How well do first-principles methods describe K2In2As3 (P21/c)?

Volume. Calculations give 28.89 Å³/atom with r2SCAN+rVV10. Measurements give 28.87 Å³/atom (diffraction).